{"formula": "NiV2O6", "case": "sheet", "xc": "DFT-PBEsol", "lattice constant a [Å]": 3.062, "lattice constant b [Å]": 9.666, "mean distance to the nearest neighbour [Å]": 1.718, "height between the outermost atoms [Å]": 6.062, "shortest distance from O to its first shell of neighbours [Å]": 1.641, "longest distance from O to its first shell of neighbours [Å]": 1.783}
{"formula": "hexagonal La2O3", "experimental value": "La2O3 (Ia-3): volume = 18.62 Å³/atom (diffraction)", "xc": "PET-OMat-S (machine-learned potential)", "volume [Å³/atom]": 17}
{"formula": "Fe4As", "sg": "Pm-3m", "xc": "DFT-PBEsol", "net moment [μB/atom]": 1.9}
{"formula": "Ga2O3", "sg": "P-3m1", "xc": "PET-OMat-S (machine-learned potential)", "elastic constant C11 [GPa]": 205.8, "elastic constant C12 [GPa]": 201.6, "elastic constant C13 [GPa]": 21.00, "elastic constant C33 [GPa]": 71.86, "elastic constant C44 [GPa]": 11.14}
{"formula": "Ba2TiTaO6", "sg": "P4/mmm", "xc": "DFT-PBEsol", "density of states within about 0.2 eV of the Fermi level [states/eV per atom]": 0.212, "shear modulus (Hill average) [GPa]": 110.0, "Young's modulus (Hill average) [GPa]": 274.7, "elastic constant C11 [GPa]": 354.3, "elastic constant C12 [GPa]": 105.9, "elastic constant C13 [GPa]": 99.89}
{"formula": "PbGeSi4N8", "sg": "R3m", "xc": "HSE06@PBE", "computed smallest direct gap [eV]": 2.393}
{"formula": "MoCr2O9", "sg": "Cmmm", "xc": "PET-MAD-S 1.6 (machine-learned potential)", "lowest optical phonon at the zone centre (negative if imaginary) [cm⁻¹]": -569.1}
{"formula": "HfSSe", "sg": "P3m1", "xc": "DFT (LDA)", "volume [Å³/atom]": 22}